compound & space group & system & experiment & theory & remark & net magnetization [μ_B/atom] \\
\hline
Co1 Ge2 Mg1 O6 & C2/c & - & - & r²SCAN & - & 0.30 \\
Nb1 Se4 V1 & Cmmm & - & - & GGA-PBE & not the ground state & 0.25 \\
GdRu2Ge2 & I4/mmm & - & saturation moment per atom 1.4 μB (in a saturating field, 2 K, vibrating-sample magnetometry) & r2SCAN+rVV10 & - & 1.44 \\
Ca2AsVO6 & I4/m & on the lattice of Ca2SbVO6 & - & GGA-PBE & - & 0.18 \\
AgCrSe2 & R3m & - & saturation moment per atom 0.7 μB (hexagonal delafossite-type, polar R3m, single crystal, in a saturating field, pulsed-field magnetization) & GGA-PBEsol & - & 0.75 \\
Cu1 Fe6 Sn4 & R-3m & P = 20 GPa & - & GGA-PBEsol & - & 1.02 \\
As2 Mn1 Nb1 & P-3m1 & -2% (0001) biaxial strain & - & GGA-PBE & doubtful: it relaxed to a cell whose proportions differ from the given one's by over 8% & 0.83 \\
Ni & Fm-3m & - & saturation moment per atom 0.6 μB (bulk value) & LDA & - & 0.54 \\
manganous iodide & C2/m & uniaxially strained by +1.6% along [010], zero transverse strain & - & GGA-PBE & - & 0.00 \\
Cl3 Cr1 K1 & Pm-3m & - & - & r²SCAN & - & 0.80 \\
iron monoboride & Pnma & - & saturation moment per atom 0.56 μB (extrapolated to 0 K) & GGA-PBE & - & 0.60 \\
molybdenum(IV) oxide & I4/m & - & - & GGA-PBE & - & 0.67 \\